{"formula": "CdO4Sn3", "sg": "R-3m, No. 166", "xc": "vdW-DF", "DOS within ~0.4 eV of E_F [states/eV per atom]": 0.094}
{"formula": "MgMnSi", "sg": "P4/nmm, No. 129", "xc": "r²SCAN", "magnetic moment per atom [μ_B/atom]": 0.8}
{"formula": "CrNaSe2", "sg": "P-3m1, No. 164", "xc": "MGGAC", "calculated bandgap energy [eV]": 1.5}
{"formula": "HIMnO", "sg": "Pmc2_1, No. 26", "case": "-2% equibiaxial strain in (010)", "xc": "r²SCAN", "calculated bandgap energy [eV]": 1.7}
{"formula": "As2In4NSb", "sg": "R3m, No. 160", "xc": "DFT-LDA", "DOS within ~0.2 eV of E_F [states/eV per atom]": 0.112}
{"formula": "Mo3S4Se2", "sg": "Cm, No. 8", "case": "+3% equibiaxial strain in (001)", "xc": "r²SCAN+D3(BJ)", "hole effective mass m_h* harmonically averaged over directions [mₑ]": 0.757, "E_strain [meV per atom]": 11.00, "⟨σ_∥⟩ (tension positive) [GPa]": 3.005}
{"formula": "Cr3Ru7", "sg": "C2/m, No. 12", "xc": "HSE", "remark": "doubtful: it includes the strain energy of another functional's geometry", "enthalpy of formation [eV/atom]": 0.5}
{"formula": "AgAsBaO4", "sg": "P-42c, No. 112", "xc": "PBEsol+D3", "remark": "doubtful: it includes the strain energy of another functional's geometry", "enthalpy of formation [eV/atom]": -1.5}
{"formula": "Cs2SiH6", "sg": "Fm-3m", "xc": "GGA-PBEsol", "enthalpy of formation [eV/atom]": -0.3}
{"formula": "cubic O3SrTi", "case": "sheared by +3% between the [001] and [110] axes", "xc": "DFT-LDA", "conduction-band effective mass [mₑ]": 0.52, "experiment": "O3SrTi (Pm-3m): electron mass = 1.8 mₑ (roughly, a density-of-states mass, at light doping, below 9 K, from the electronic specific heat, on Nb-doped single crystals)"}
{"formula": "Mo2NiPt", "sg": "Pmm2, No. 25", "xc": "GGA-PBEsol", "cell volume per atom [Å^3/atom]": 14}
{"formula": "CdO", "sg": "Fm-3m, No. 225", "case": "biaxially strained by +1.6% in the (001) plane, cell otherwise fixed", "xc": "WC", "DOS within ~0.2 eV of E_F [states/eV per atom]": 0.243, "mean Fermi speed [10⁵ m/s]": 2.233}
{"formula": "KTlO", "sg": "C2/m", "case": "+1.6% uniaxial strain along [100], other dimensions held", "xc": "vdW-DF", "conduction-band effective mass [mₑ]": 0.42}
{"formula": "CoCu3Sc4", "sg": "P4/mmm, No. 123", "case": "-3.6% equibiaxial strain in (001)", "xc": "HSE", "DOS within ~0.2 eV of E_F [states/eV per atom]": 0.496, "spin polarization ratio near the Fermi energy [%]": -2.99}
{"formula": "CoMoTiW", "sg": "Imm2, No. 44", "case": "at the lattice parameters of TiNbMoCo", "xc": "GGA-PBEsol", "bulk modulus K [GPa]": 190}
{"formula": "BaGeLi2SSe3", "sg": "P1, No. 1", "xc": "r²SCAN", "hole effective mass m_h* harmonically averaged over directions [mₑ]": 0.824}